Simulation summary

ScIr₂In (space group P4/mmm), neutral vacant Ir site, 32-atom cell by MVS → density of states within about 0.4 eV of the Fermi level 0.275 states/eV per atom
MnCoPtGa (space group F4̄3m) by GGA-PBEsol → lattice constant a 5.924 Å, density 12.10 g/cm³, mean distance to the nearest neighbour 2.565 Å, shortest distance between two atoms 2.565 Å
Nb₂Mo₃S₇Se₃, neutral Nb antisite on the Se site (site 2 of 3) in a sheet, 30-atom cell by GGA-PBEsol (remark: doubtful) → work function 5.75 eV
Ag2Ga2SeTe3 (space group C2), Sb substituting for Te (site 2 of 2), 1 in 12 by r2SCAN+D3(BJ)-ATM → substitution energy 1.21 eV
Mg₈Pd₁₉AuP₈ (space group I4/mmm) by r²SCAN → lattice constant a 8.095 Å, lattice constant c 16.90 Å
Ti₂ZnSn (100) surface (space group I4/mmm), 4.0 Å film by GGA-PBEsol → density of states within about 0.2 eV of the Fermi level 2.119 states/eV per atom
Fe₄Co₃ (0001) surface (space group R3̄m), 5.7 Å film by r²SCAN → mean distance to the nearest neighbour 2.367 Å, distance between the film's outermost nuclei 4.666 Å, shortest distance between two atoms 2.333 Å
Mg₂Y₃Sc (101) surface (space group P4/mmm), 7.0 Å film by r2SCAN+SOC → density of states within about 0.2 eV of the Fermi level 1.470 states/eV per atom
Na₂OsRuF₁₂ (space group C2) by HSE → net magnetic moment 0.38 μB/atom
CoPtNi₂ (100) surface (space group I4̄m2), 3.6 Å film by GGA-PBEsol → surface energy 2.55 J/m2
Sc₂Pd₁₂BiSb (space group I4/mmm) by r²SCAN → density of states within about 0.4 eV of the Fermi level 0.393 states/eV per atom, energy of mixing from ScPd6Sb and ScPd6Bi in the P4/mmm structure 0.488 meV/atom
MgLaPd2Ge2 (space group P-3m1) by r²SCAN → lattice constant a 4.351 Å, lattice constant c 7.125 Å, density 7.410 g/cm³, mean distance to the nearest neighbour 2.696 Å, shortest distance between two atoms 2.560 Å
CaTiF₆ (001) surface (space group Fm3̄m), 12.3 Å film by GGA-PBEsol → electron affinity 4.63 eV
Ti₂RuNiGe₂ (space group Pmn2₁) by GGA-PBEsol (remark: without LO-TO splitting) → highest zone-center phonon frequency 310 cm-1
SnTiO3 (space group P21/m), (010) surface, 3.7 Å film by HSE → calculated smallest direct gap 4.086 eV
Sc₂Ni₆Si, (100) slab, about 8 Å thick (on the ordered crystal's own axes), with Co for the outermost Ni by r²SCAN → density of states within about 0.2 eV of the Fermi level 0.780 states/eV per atom, spin polarisation near the Fermi level -15.79 %, largest spin moment on one atom 1.552 μB
Pd₃AgS₄ (space group P4₂/m) by r²SCAN → lattice constant a 6.662 Å, lattice constant c 6.603 Å
Magnéli phase Ti₈O₁₅, F substitutional on O (site 14 of 15), 1 in 30 by SevenNet-0 (machine-learned potential) → substitution energy 0.03 eV
Cd₂SeS (space group P4̄m2) by GGA-PBEsol (remark: doubtful) → mean electronic relative permittivity 8.139, long-wavelength refractive index (mean over directions) 2.853; vs observed: Cd2SeS (alloy, P63mc): refractive index = 2.35 (film, transmission)
Co₃NiSiGe (space group Pmn2₁), neutral vacant Si site, 24-atom cell by GGA-PBEsol → density of states within about 0.4 eV of the Fermi level 1.021 states/eV per atom, spin polarisation near the Fermi level -31.55 %, net spin moment of the cell 9.182 μB, largest spin moment on one atom 1.237 μB
RhNiCu4 (space group P4/mmm) by mBEEF → density of states within about 0.2 eV of the Fermi level 0.781 states/eV per atom
Ca₄Zn₃Sn (space group R3̄m), Ga substitutional on Zn (8-fold site), 1 in 12 by HSE → density of states within about 0.4 eV of the Fermi level 0.470 states/eV per atom
FeCoNi₂ (112̄0) surface (space group P3̄m1), 3.7 Å film by GGA-PBEsol → net magnetic moment 1.55 μB/atom
InPd₄Sb₃ (space group Imm2) by vdW-DF-cx (remark: doubtful: it includes the strain energy of another functional's geometry) → formation energy -0.38 eV/atom